Compound & Symmetry & Case & Method & Remark & Result & experimental value \\
\hline
Be$_{2}$HgZnS$_{4}$ & R3m & - & r2SCAN & - & density 4.677 g/cc; ⟨d$_{NN}$⟩ 2.198 angstrom; lattice parameter a 3.685 angstrom; length of lattice vector c 37.33 angstrom; mean distance between the beryllium site and the 4 closest atoms 2.188 angstrom & - \\
NiAg$_{5}$ & Cmmm & - & PET-OMat-S (machine-learned potential) & without LO-TO splitting & highest-frequency Γ mode without LO–TO splitting 176 cm-1 & - \\
MoNb6In & Pm-3 & - & SevenNet-0 (machine-learned potential) & - & lowest zone-center optical phonon frequency (negative if imaginary) 101.0 cm-1 & - \\
CoPdGe$_{2}$Si$_{2}$ & R-3m & - & PBEsol & - & bulk modulus K 141 GPa & - \\
Sc$_{4}$Ag$_{4}$AlGa$_{3}$ & Imm2 & - & r2SCAN & doubtful: the cell and its end members may not have kept one structure & mixing energy relative to ScAgGa and ScAgAl in the P-6m2 structure -1.630 meV/atom & - \\
NaCdIrH6 & F-43m & - & r2SCAN & - & lowest zone-center optical phonon frequency (negative if imaginary) 68.81 cm-1; average ε$_{∞}$ 4.602; mean long-wavelength refractive index 2.145; linear birefringence (e-ray index minus o-ray index) 0.000 & - \\
KNi$_{2}$Se$_{2}$ & I4/mmm & under 8 GPa & HISS & doubtful: it relaxed to a cell whose proportions differ from the given one's by over 8% & N(E) within ~0.2 eV of E$_{F}$ 0.529 states/eV per atom & - \\
BaSrAl2Ga2O8 & P-3 & - & LDA & - & m$_{e}$* 0.38 mₑ & - \\
Mg3Co4Si4 & I-43m & - & MS2 & - & ΔE$_{f}$ -0.2 eV per atom & - \\
SrYGa$_{2}$ & Amm2 & lattice fixed to that of SrCaGa$_{2}$ & SCAN+rVV10 & - & N(E) within ~0.2 eV of E$_{F}$ 0.690 states/eV per atom; average band velocity magnitude at E$_{F}$ 3.582 10⁵ m/s & - \\
TaVRh$_{2}$ & P4/mmm & - & MS-B86bl & - & average volume per atom 15 Å³/atom & - \\
V2CN & Amm2 & - & r2SCAN & - & ΔE$_{f}$ -0.6 eV per atom & - \\
CoBi & P6$_{3}$/mmc & - & PET-OMAD-S (machine-learned potential) & - & average volume per atom 18 Å³/atom & - \\
AlB4N5 & I-4m2 & - & PBEsol & - & static dielectric constant κ 9 & - \\
InGaAl2N4 & P-42m & at 10 GPa & r²SCAN+D3(BJ) & - & calculated min. direct gap 2.723 eV & - \\
PbSi4C & Imm2 & - & mBEEF & - & average volume per atom 19 Å³/atom & - \\
Hf$_{4}$PtCu & P4/mmm & - & HSE06 & - & ΔE$_{f}$ -0.5 eV per atom & - \\
Cd$_{4}$MgSe$_{5}$ & R-3m & - & HSE06 & - & calculated min. direct gap 0.976 eV & - \\
cubic Mg$_{2}$Ge & - & - & r2SCAN & - & polycrystalline longitudinal elastic wave velocity v$_{l}$ 6.272 km s⁻¹; polycrystalline transverse sound velocity 3.996 km s⁻¹; θ$_{D}$ from the mean sound velocity 471.1 K & Debye temperature = 488 K (calorimetric, specific heat) \\
YRhAuCd & Pmmm & - & HSE06 & - & ΔE$_{f}$ -0.6 eV per atom & - \\
Y2PtAg & P4/mmm & - & PBEsol & - & product of resistivity and electron mean free path, averaged over directions 9.527 10⁻¹⁶ Ω m²; basal-plane resistivity scaling figure of merit (ρ$_{0λ}$) 9.322 10⁻¹⁶ Ω m²; ρλ figure of merit for c-axis transport 9.967 10⁻¹⁶ Ω m²; Poisson's ratio (Voigt–Reuss–Hill average) 0.348; polycrystalline longitudinal elastic wave velocity v$_{l}$ 3.867 km s⁻¹; polycrystalline transverse sound velocity 1.865 km s⁻¹ & - \\
Hf$_{2}$Sn & I4/mcm & - & r²SCAN+rVV10+SOC & - & ΔE$_{f}$ -0.4 eV per atom & - \\
Ag$_{2}$CdI$_{4}$ & I-42m & under biaxial strain of +2.4% in the (100) plane, other dimensions fixed & HSE06 & - & lowest zone-center optical phonon frequency (negative if imaginary) 28.60 cm-1 & - \\
Ti$_{3}$MoS$_{2}$Se$_{6}$ & Pmm2 & - & r²SCAN+D3(BJ) & - & N(E) within ~0.4 eV of E$_{F}$ 0.370 states/eV per atom; maximum zone-centre phonon frequency ω$_{max}$ of the modelled cell 383.8 cm-1 & - \\
CaYGaSi & Amm2 & - & PBEsol & doubtful & average band velocity magnitude at E$_{F}$ 2.781 10⁵ m/s & - \\
RbScTe2 & P63/mmc & - & PET-OMAD-S (machine-learned potential) & - & lowest zone-center optical phonon frequency (negative if imaginary) 31.77 cm-1 & - \\
LiAlI$_{4}$ & I-4 & - & N12 & doubtful: it relaxed to a cell whose proportions differ from the given one's by over 8% & m$_{e}$* 0.64 mₑ & - \\
MgSbS2Br & C2/m & - & PBEsol & - & ΔE$_{f}$ -1.0 eV per atom & - \\
Mg$_{3}$Y$_{2}$Lu & P4/mmm & - & PBEsol & - & calculated energy gap 0.0 eV & - \\
alpha-Ga$_{2}$O$_{3}$ & R-3c & - & GW (G0W0 from PBE) & - & calculated min. direct gap 4.750 eV & smallest direct gap = 5.3 eV (α (corundum)) \\
MgTe & P4$_{2}$/mnm & - & r2SCAN & - & average volume per atom 35 Å³/atom & MgTe (P63mc): volume = 33.00 Å³/atom (diffraction) \\
La$_{2}$PtAg & P4/mmm & - & LDA (VWN) & - & calculated energy gap 0.0 eV & - \\